CuIr in P4/mmm by DFT-PBE -> volume 13.4 Å³/atom
zinc-blende ZnSe in F-43m, -2.4% uniaxial strain along [001], other dimensions held by DFT-PBE -> energy relative to the unstrained cell 3.070 meV/atom, uniaxial stress, positive in tension -1.757 GPa
InAl₂P₂As in I-4m2 by DFT-PBE (remark: doubtful) -> mean electron effective mass 0.34 m_e
marcasite-type FeSe2 in Pnnm, at 2 GPa by DFT-HSE06 -> calculated smallest direct gap 2.097 eV
rock-salt NbC in Fm-3m, +1.6% biaxial strain in the (111) plane by MEAM (force field) -> energy relative to the unstrained cell 11.38 meV/atom, mean in-plane stress, positive in tension 9.433 GPa
Zn₂STe in P-4m2, (001) plane strained biaxially by +3% by HSEsol -> calculated smallest direct gap 1.864 eV
NaLi3H4 in Pm-3m by DFT-PBEsol -> bulk modulus 33 GPa
Li₂CuGe in F-43m by DFT-PBEsol (remark: without LO-TO splitting) -> highest zone-center phonon frequency 438 cm-1
IrO₂ in P4₂/mnm, (001) plane strained biaxially by +2.4% by DFT-r2SCAN -> resistivity from phonons at 300 K (in the basal plane) 8.773 μΩ cm, resistivity from phonons at 300 K (along c) 15.70 μΩ cm, electron-phonon coupling constant λ 0.181, electrons' mean free path at 300 K 12.97 nm; vs experiment: unstrained IrO2 (rutile, P42/mnm): resistivity 28 μΩ cm (single crystal, in the basal plane, 300 K, resistivity), resistivity 49 μΩ cm (single crystal, along c, 300 K, resistivity)
Ca3GeN in Pm-3m by DFT-r2SCAN -> volume 22.0 Å³/atom; vs experiment: volume 21.53 Å³/atom (diffraction)
In₂AlP₂As in P3m1 by DFT-PBE -> volume 25.4 Å³/atom
β-cristobalite SiO₂ in I-42d, (001) plane strained biaxially by -1% by HSE06@PBE -> calculated band gap 7.68 eV; vs experiment: unstrained SiO2 (phase not stated): band gap 9.0 eV (indirect)
HfZrCO in P3m1 by DFT-PBEsol -> elastic Debye temperature 513.2 K
rutile-type MgH₂ by LAK -> calculated smallest direct gap 5.475 eV
SrGaGeH in P3m1 by PET-OMAD-S (machine-learned potential) (remark: without LO-TO splitting) -> highest zone-center phonon frequency 1120 cm-1
TaTiC in P3m1 by PET-OMat-S (machine-learned potential) -> lowest optical phonon at the zone centre (negative if imaginary) 190.4 cm⁻¹